Computed values

Rb2VTeSe2 [C2/m, #12]; DFT-HSE06; theoretical VBM–CBM gap: 1.89 eV
CaB2S4 [Pbcn, #60]; r2SCAN shifted to the HSE06 gap; refractive index extrapolated to infinite wavelength: 2.21; optical permittivity ε_opt: 4.91; real part of the complex refractive index at 589 nm: 2.33; Δn (long-wavelength limit): 0.470; birefringence (λ = 589 nm): 0.572; Abbe number: 13
Sr3LaB24 [Cmmm, #65]; DFT-r2SCAN; shear elastic modulus: 125 GPa; modulus of elasticity: 299 GPa; transverse contraction ratio: 0.19; ρ: 3.77 g/cm^3; bulk modulus B: 161 GPa; universal anisotropic index: 1.2
NiAs-type vanadium phosphide; DFT-r2SCAN; volume: 14.0 Å3/atom [measured: volume = 13.62 Å³/atom (diffraction)]
TaNbAu2 [Pmma, #51]; DFT-r2SCAN; L* value: 81; a*: -1; CIELAB yellow-blue coordinate b*: 2; CIELAB chroma C*: 2
HfAu4In [C2/m, #12]; DFT-r2SCAN; single-crystal elastic constant C46: -1.1 GPa
BaMg2MnH8 [P-3m1, #164]; DFT-r2SCAN; effective mass of electrons: 7.40 m0
CaEuPb2 [P4/mmm, #123]; DFT-r2SCAN; ρλ figure of merit along the worst transport axis: 65.2 ×10⁻¹⁶ Ω m²
K2HgTiS4 [I-4, #82]; r2SCAN+rVV10; energy above the ground-state hull: 70 meV/atom; cohesive energy: 3.67 eV per atom; ρ: 3.48 g/cm^3; DFT+SOC formation energy: -1.194 eV per atom
Rb2TcI4Cl2 [C2/m, #12]; r2SCAN+rVV10; b-axis electron effective mass: 4.0 m0; effective electron mass in the c direction: 6.2 m0
La2RhAl3 [P63/mmc, #194]; DFT-r2SCAN; partial DOS of La 5d states at E_F per eV and La atom: 0.96; partial DOS of La 4f states at E_F per eV and La atom: 0.11; partial DOS of Rh 4d states at E_F per eV and Rh atom: 0.75; partial DOS of Al 3p states at E_F per eV and Al atom: 0.26
ScHfRuGa [P4mm, #99]; DFT-r2SCAN; reflectivity at 450 nm: 53 %; reflectivity at 550 nm: 54 %; reflectivity at 633 nm: 56 %; reflectivity at 650 nm: 58 %
K3Pm2DySe6 [C2/m, #12]; r2SCAN+rVV10; volume: 29.5 Å3/atom
Cs2YbF5 [C2/m, #12]; DFT-r2SCAN; average atomic basin volume of cesium from Bader analysis: 34.5 Å^3; average atomic basin volume of ytterbium from Bader analysis: 12.2 Å^3; average atomic basin volume of fluorine from Bader analysis: 16.9 Å^3
MgPd4Ga2Al [R-3m, #166]; DFT-r2SCAN; abs. cross section per particle volume (small sphere in water, 400–700 nm): 36 μm²/μm³; abs. cross section per particle volume (small sphere in water, 700–1350 nm): 1.2 μm²/μm³
TlSrPuBr6 [P-31c, #163]; r2SCAN+rVV10 shifted to the HSE06 gap; refractive index extrapolated to infinite wavelength: 1.76; optical permittivity ε_opt: 3.08; real part of the complex refractive index at 589 nm: 1.78; Δn (long-wavelength limit): 0.028; birefringence (λ = 589 nm): 0.030; Abbe number: 37
Ba5Ag2Ga [I4/mcm, #140]; DFT-r2SCAN; average atomic basin volume of barium from Bader analysis: 36.9 Å^3; average atomic basin volume of silver from Bader analysis: 40.7 Å^3; average atomic basin volume of gallium from Bader analysis: 56.9 Å^3
CuAu-ordered copper indium telluride [P-4m2, #115]; r2SCAN+rVV10 shifted to the HSE06 gap; theoretical absorption threshold measured from the band-gap energy: 0.03 eV; E_onset (direct absorption, α = 10/μm): 1.89 eV; optical absorption coefficient for vertical transitions at a wavelength of 589 nm: 15 per μm; photovoltaic efficiency limit of a 0.5 μm film from direct optical transitions: 27.3 %
Y(SH)S [P21/m, #11]; DFT-r2SCAN; average Y Bader charge: 2.06 e; average H Bader charge: 0.00 e; average S Bader charge: -1.03 e
Mg4RhAg3 [P4/mmm, #123]; DFT-r2SCAN; formation energy from the elements: -0.29 eV per atom
Zr3Ni8Zn [R3m, #160]; DFT-r2SCAN; unscreened Drude plasma energy: 2.17 eV; lowest principal unscreened plasma frequency: 1.88 eV; position of the lowest plasmon resonance: 15.14 eV; localized surface plasmon resonance quality factor −ε_1/ε_2 at 633 nm: 0.28; solar absorptance at zero transmittance: 36 %; fraction of daylight transmitted by a 10-nm-thick film: 20 %
YPdP [P63/mmc]; DFT-r2SCAN; interband ε_2 averaged over 800–2500 nm: 8.1
Ca8Ru3N8 [C2/m, #12]; DFT-r2SCAN; largest local spin moment inside an integration sphere: 0.38 Bohr magnetons
niobium pyrophosphate (NbP2O7) [Pca21, #29]; DFT-HSE06; maximum absolute local magnetic moment on Nb (atomic-sphere integration): 0.48 Bohr magnetons
MgRuRhSb [F-43m, #216]; DFT-r2SCAN; real dielectric function ε_1(633 nm): 4.9; imaginary part of the relative permittivity at 633 nm: 21
Sc3Mg2Cu [P4/mmm, #123]; DFT-r2SCAN; interband part of Im ε(ω) at a photon energy of 3 eV: 7.3; interband part of Im ε(ω) at a photon energy of 5 eV: 8.2
Y4RuIn [F-43m, #216]; DFT-r2SCAN; modulus of the indium nuclear quadrupole coupling e²Qq/h: 181 MHz; highest In NQR frequency: 30.1 MHz
AgSn2Se4 [Fd-3m]; DFT-HSE06; theoretical energy gap including spin-orbit interaction: 0.00 eV
NaAmNb4O12 [I4/mmm, #139]; r2SCAN shifted to the HSE06 gap; theoretical absorption threshold measured from the band-gap energy: 0.30 eV; E_onset (direct absorption, α = 10/μm): 4.91 eV; optical absorption coefficient for vertical transitions at a wavelength of 589 nm: 0.00 per μm; photovoltaic efficiency limit of a 0.5 μm film from direct optical transitions: 9.6 %
MgPt8In2 [Immm, #71]; DFT-r2SCAN; L* value: 82; a*: 1; CIELAB yellow-blue coordinate b*: 4; CIELAB chroma C*: 4
RbBaMnO4 [Pnma, #62]; r2SCAN+U; site-resolved magnetic moment (Mn): 1.53 Bohr magnetons
Rb2SrCeO4 [P2/m, #10]; DFT-r2SCAN; density of states effective mass for electrons: 22 m0; effective conduction band density of states (300 K): 2.6e+21 cm⁻³; energy separation to the next conduction band: 0.04 eV; hole effective mass m_h*: 2.3 m0; hole DOS mass m_dh: 5.1 m0; effective valence band density of states (300 K): 2.9e+20 cm⁻³